trigonal hafnium tantalum chromium nitride Hf3Ta2CrN6 (space group P3m1) by SOGGA → mean atomic volume 10.5 Å3/atom
Ag2SnSbSe4 (space group P2/m) by PBEsol → mean atomic volume 22.5 Å3/atom
tetragonal HgPb2SeTe2 (space group I4/mmm) by PBEsol → mean atomic volume 30.5 Å3/atom
B2 GaCo, P = 5 GPa by CHGNet 0.3.0 (machine-learned potential) → mean atomic volume 11.6 Å3/atom; vs expt.: GaCo (Pm-3m) at ambient pressure: volume 11.92 Å³/atom (diffraction)
rhombohedral Sn4Pb4SeTe7 (space group R3m), P = 1.5 GPa by PBEsol → mean atomic volume 30.7 Å3/atom
monoclinic Fe-Pt compound FePt5 (space group C2/m) by PET-OMat-S (machine-learned potential) → mean atomic volume 15.2 Å3/atom
triclinic C9H7Sb3 (space group P-1) by rVV10 → mean atomic volume 12.7 Å3/atom
orthorhombic MnRuIrMgC (space group Pmmm) by OFR2 (remark: not the ground state) → mean atomic volume 12.9 Å3/atom
cubic U3Si by PBEsol+SOC → mean atomic volume 18.6 Å3/atom; vs expt.: volume 20.52 Å³/atom (diffraction)
RuCu2 (space group Cmcm) by r2SCAN → mean atomic volume 12.4 Å3/atom
monoclinic PS (space group C2/m) by HSE06+D3(BJ) → mean atomic volume 21.0 Å3/atom; vs expt.: PS (C2/c): volume 23.57 Å³/atom (diffraction)
triclinic SnBe2GePAs3 (space group P1) by r2SCAN → mean atomic volume 20.4 Å3/atom
MgCdSe2 (space group R-3m) by r2SCAN → mean atomic volume 21.8 Å3/atom
monoclinic Pb3CaGe2O8 (space group C2) by HSE06 → mean atomic volume 15.5 Å3/atom
orthorhombic titanium germanide Ti5Ge (space group Cmmm) by r2SCAN → mean atomic volume 16.5 Å3/atom
orthorhombic CBr4 (space group Fdd2) by rev-vdW-DF2 → mean atomic volume 30.8 Å3/atom; vs expt.: CBr4 (C2/c): volume 31.88 Å³/atom (diffraction)
Y3Co2Si3 (space group C2/m) by r2SCAN → mean atomic volume 18.9 Å3/atom
orthorhombic scandium sulfide Sc2S3 (space group Fddd), P = 1.5 GPa by HSE06 → mean atomic volume 20.8 Å3/atom
trigonal ordered BaCl1.5Br0.5 (space group P-3m1) by HSE06 → mean atomic volume 30.5 Å3/atom
In2S3 (space group R-3c), +1.5% uniaxial strain along [0001] by PET-OMat-S (machine-learned potential) → mean atomic volume 23.1 Å3/atom; vs expt.: unstrained In2S3 (R-3c): volume 21.83 Å³/atom (diffraction)
C3H9ClSn (space group P21/m), at 4 GPa by PET-MAD-S 1.6+D3(BJ) (machine-learned potential) → mean atomic volume 9.0 Å3/atom
tetragonal calcium hafnium lead oxide CaHfPb2O6 (space group P4mm) by r2SCAN → mean atomic volume 14.6 Å3/atom
RhCu3Pd2 (space group P4/mmm) by PBEsol → mean atomic volume 12.9 Å3/atom
BaCaPCl (space group R3m) by PET-MAD-S 1.6 (machine-learned potential) → mean atomic volume 30.4 Å3/atom
Ag3BiSe4 (space group I-42m) by r2SCAN → mean atomic volume 28.3 Å3/atom
orthorhombic ordered SnS0.75Te0.25 (space group Cmmm), P = 4 GPa by PET-OMat-S (machine-learned potential) → mean atomic volume 25.2 Å3/atom
tetragonal barium lutetium tungsten oxide Ba2LuWO6 (space group P4/mmm), ε_[100] = +1%, uniaxial by MACE-MPA-0 (machine-learned potential) → mean atomic volume 15.3 Å3/atom
tetragonal Pd-Ni compound Pd3Ni5 (space group P4/mmm) by PET-OMat-S (machine-learned potential) → mean atomic volume 12.6 Å3/atom
AuInSn (space group R3m) by MS-PBEl → mean atomic volume 23.9 Å3/atom
AlB2 (space group P6/mmm), -1% uniaxial strain along [1-100] by r2SCAN → mean atomic volume 8.4 Å3/atom
C12H10Cl2ZnN2O4 (space group P-1), +1.5% uniaxial strain along [100] by rVV10 → mean atomic volume 10.5 Å3/atom
HfTi4C5 (space group R-3m) by PET-OMat-S (machine-learned potential) → mean atomic volume 10.7 Å3/atom